Calculated properties

Formula & Symmetry & Case & Theory & Remark & Result & experiment \\
\hline
Bi$_2$Te$_3$ & C2/m, no. 12 & - & r²SCAN, of the electrons alone, at long wavelengths & - & birefringence 0.782; refractive index 4.857 & Bi2Te3 (R-3m): refractive index 9.2 \\
Ga$_2$GeSe & I$\bar{4}$2d, no. 122 & - & r²SCAN+rVV10 & - & hole mass in the heaviest direction 0.57 mₑ; holes' distance to the next band at their edge 0.00 eV; holes' least distance to the next band, among the states near their edge 0.00 eV; distance from the holes' edge to the other spin's 0.00 eV & - \\
CoGa (0 0 1) surface & P2$_1$, no. 4 & - & DFT-r2SCAN & - & surface energy 1.64 J/m² & - \\
PdPt$_4$ & Immm, no. 71 & - & DFT-r2SCAN & - & volume 15.2 Å³ per atom & - \\
Hg$_4$CdAs$_2$I$_4$ & P2$_1$, no. 4 & - & r²SCAN+rVV10 & - & density 6.94 g/cm³; energy above competing phases -4 meV/atom; cohesive energy 1.80 eV/atom & - \\
Pr$_2$Cu$_2$Sn$_3$ & Cmcm, no. 63 & - & DFT-r2SCAN & 4f moments left out & net moment 0.00 μB per atom & - \\
Ba2YCu3O7 & Pmmm & - & DFT-PBEsol & - & energy of formation -1.91 eV per atom & formation enthalpy -2660 kJ/mol, or -2.12 eV/atom (solution calorimetry) \\
LiSbS & P4/nmm, no. 129 & - & HSEsol & - & calculated band gap 0.00 eV & - \\
BeAl2S4 & I-42m & - & DFT-r2SCAN & - & net moment 0.00 μB per atom & - \\
Ti$_8$C$_3$N$_4$ & I4/mmm, no. 139 & - & DFT-r2SCAN & - & net moment 0.00 μB per atom & - \\
CdZnSeS & I212121 & - & DFT-r2SCAN & - & volume 23.8 Å³ per atom & - \\
Ag$_2$ZrTe$_3$ & C2/m, no. 12 & - & DFT-HSE06 & - & lattice thermal conductivity along a at 300 K by the Boltzmann equation in HSE06 0.82 W/(m K); lattice thermal conductivity along b at 300 K by the Boltzmann equation in HSE06 1.05 W/(m K); lattice thermal conductivity along c at 300 K by the Boltzmann equation in HSE06 0.69 W/(m K); free path beyond which half of the heat is carried at 300 K by the Boltzmann equation in HSE06 35.7 nm; mean lattice thermal conductivity with one isotope of each element at 300 K by the Boltzmann equation in HSE06 0.86 W/(m K); share of the heat-carrying phonons' scattering that is by four-phonon collisions at 300 K by the Boltzmann equation in HSE06 15.5 % & - \\
BaSiN$_2$ & Cmce, no. 64 & - & G0W0 from r²SCAN, with spin-orbit coupling where it matters, at 300 K & - & density-of-states mass of the electrons by G0W0 2.32 mₑ & - \\
geikielite (MgTiO3) & R-3 & - & BSE on r²SCAN & - & linear dichroism of the O K edge 1.22 Mb; depth of the O K edge's first peak under the conduction band by the Bethe-Salpeter equation 2.1 eV & - \\
Sr$_6$HfSe$_8$ & Fm$\bar{3}$m, no. 225 & temperature: 300, grain: 20, mass of: Se, mass: 35.0 & Boltzmann equation in r²SCAN, with Se's mass set to 35 & - & mean lattice thermal conductivity in grains of 20 nm at 300 K by the Boltzmann equation in r2SCAN, with one element's mass changed 1.33 W/(m K) & - \\
Mg$_2$CdSe$_3$ & Cmc2$_1$, no. 36 & - & DD-RSH-CAM with spin-orbit coupling & - & calculated excess of the least direct gap over the band gap by DD-RSH-CAM 0.00 eV & - \\
SrV2O6 & Pnma & - & r²SCAN+U & - & net moment 0.00 μB per atom & - \\
PaC & Fm$\bar{3}$m, no. 225 & - & DFT-r2SCAN & - & volume 16.4 Å³ per atom & - \\
PbPtTe & P213 & - & r²SCAN+rVV10 & - & volume 24.3 Å³ per atom & - \\
Zr$_3$Ag$_4$Zn$_2$ & I4/mmm, no. 139 & - & DFT-r2SCAN & - & net moment 0.00 μB per atom & - \\
CsCuScS3 & Cmcm & - & r²SCAN+rVV10 & - & energy of formation -1.44 eV per atom & - \\
LiBaYTe$_3$ & Cmcm, no. 63 & - & DFT-HSE06 & - & calculated band gap 1.60 eV & - \\
Y$_3$IrO & Cmcm, no. 63 & - & vdW-DF-cx & - & density 7.98 g/cm³; states at Fermi level 0.68 per eV per atom & - \\
Sr$_4$NiZn$_3$ & Pm, no. 6 & - & DFT-r2SCAN & - & shear modulus 12 GPa; Young's modulus 31 GPa & - \\